Computed values

We ran r2SCAN on monoclinic LaCoAl (P2₁/c, No. 14) and found that its electronic DOS in a window of about ±0.4 eV centered on the Fermi energy is 0.638 states/eV per atom. We ran r²SCAN+rVV10 on a freestanding sheet of orthorhombic CrSeI (Pmmn, No. 59) (3-layer slab) and found that its magnetization M is 1.0 μ_B/atom. We ran PBEsol on monoclinic YScTa₂N₄O₂ (Cm, No. 8) and found that its density is 8.162 g/cm^3, its ⟨dNN⟩ is 2.052 Å, its unit-cell edge length a is 7.825 Å, its b lattice parameter is 7.721 Å, its lattice parameter c is 5.489 Å and its conventional unit cell angle β is 134.2 deg. When In-site Ti in wurtzite indium monoarsenide (P6₃mc, No. 186) (1 out of 18) is calculated with HSE06+SOC, the theoretical largest Eg near the Fermi energy is 0.538 eV. Experiment gives InAs (wurtzite, P63mc) a band gap of 0.48 eV (nanostructure, 10 K, polarized photocurrent spectroscopy). We ran HSEsol on the (110) monoclinic La₃AgO₆ surface (P2/m, No. 10) (film 9.5 angstroms in thickness) and found that its theoretical minimum vertical band gap is 2.484 eV. We ran r2SCAN on tetragonal VMoNi₈ (P4/m, No. 83) and found that its electronic DOS in a window of about ±0.4 eV centered on the Fermi energy is 1.173 states/eV per atom, its polycrystalline shear modulus in the Voigt-Reuss-Hill approximation is 95.91 GPa, its polycrystalline Young's modulus (Hill) is 254.2 GPa, its E_mix (ref. MoNi₄ and VNi₄, both I4/m) is 0.374 meV atom⁻¹, its ν (Hill average) is 0.325 and its speed of sound (longitudinal, polycrystalline) is 6.325 km/s. We ran mBEEF on monoclinic Hg₄Zn₆SeSTe₈ (Cm, No. 8) and found that its theoretical energy band gap is 0.0 eV. When the (101̄0) hexagonal CeSn surface (P6₃/mmc, No. 194) (film 3.8 angstroms in thickness) is calculated with PBEsol, the work function φ is 3.9 eV. When a freestanding sheet of monoclinic InSe₂ (C2/m, No. 12) (1 ML) is calculated with HSE03, the ionization potential (IP) is 6.0 eV. We ran HSE06 on Zr2Si (P-62m) and found that its electronic DOS in a window of about ±0.4 eV centered on the Fermi energy is 0.474 states/eV per atom, its polycrystalline shear modulus in the Voigt-Reuss-Hill approximation is 84.78 GPa, its polycrystalline Young's modulus (Hill) is 210.6 GPa, its C11 is 252.6 GPa, its C12 is 78.07 GPa and its C13 is 92.29 GPa. When Zr substituting for Hf in HfTi4N5 (I4/mmm) (1 in 5) is calculated with TM, the electronic DOS in a window of about ±0.4 eV centered on the Fermi energy is 0.417 states/eV per atom. We ran HISS on triclinic As₂OS₂ (P1, No. 1) and found that its theoretical largest Eg near the Fermi energy is 2.146 eV and its theoretical occupied-unoccupied gap is 2.146 eV. When Mg-site Nb in tetragonal dimagnesium silicate (I4₁/amd, No. 141) (1 out of 8) is calculated with r2SCAN, the total spin moment ms of the cell is 2.999 μB and the maximum site-projected spin moment is 2.067 μB. When the (100) monoclinic Y₆SiTe₃S₂ surface (C2/m, No. 12) (film 10.0 angstroms in thickness) is calculated with N12, the electronic DOS in a window of about ±0.2 eV centered on the Fermi energy is 0.684 states/eV per atom. We ran r²SCAN+rVV10 on a neutral vacancy on the Ti sublattice (site 1 of 2) in rhombohedral Ba₃Ti₄O₉ (R3̄m, No. 166) (32-atom supercell, referenced to the pure elements) and found that its formation energy E_f is 2.4 eV. When trigonal Ti₂MoC₂Si (P3m1, No. 156) is calculated with PBEsol, the electronic DOS in a window of about ±0.4 eV centered on the Fermi energy is 0.401 states/eV per atom. When Cs2SnHgBr6 (R-3) is calculated with HSE06, the theoretical minimum vertical band gap is 1.727 eV and the harmonic average of the effective mass of holes over crystal directions is 0.435 m0. When the (112̄0) rhombohedral ordered ScSe₀.₅S₀.₅ surface (R3m, No. 160) (film 10.9 angstroms in thickness) is calculated with r²SCAN+rVV10, the electronic DOS in a window of about ±0.2 eV centered on the Fermi energy is 0.590 states/eV per atom. We ran N12 on W-site Ag in orthorhombic WPt₂ (Immm, No. 71) (1 out of 9) and found that its electronic DOS in a window of about ±0.4 eV centered on the Fermi energy is 0.596 states/eV per atom. We ran HSE06+D3(BJ) on a freestanding sheet of monoclinic VPt₂S₃Se₃ (Cm, No. 8) (2-layer slab) and found that its theoretical energy band gap is 0.8 eV. When the (100) surface of RhPdAs (P4/nmm) (5.8 Å film) is calculated with HISS (remark: doubtful: it includes the strain energy of another functional's geometry), the γ_surf is 1.5 J/m^2. When monoclinic Sr₄Ni₂AgAuAl₈ (Cm, No. 8) is calculated with HSE06, the theoretical energy band gap is 0.0 eV. We ran PBEsol on the (110) tetragonal VCu₂ surface (I4/mmm, No. 139) (film 8.8 angstroms in thickness) and found that its work function φ is 4.4 eV. When Ca2Ag (P-62m) is calculated with HSE06 (remark: doubtful), the electronic DOS in a window of about ±0.2 eV centered on the Fermi energy is 0.477 states/eV per atom.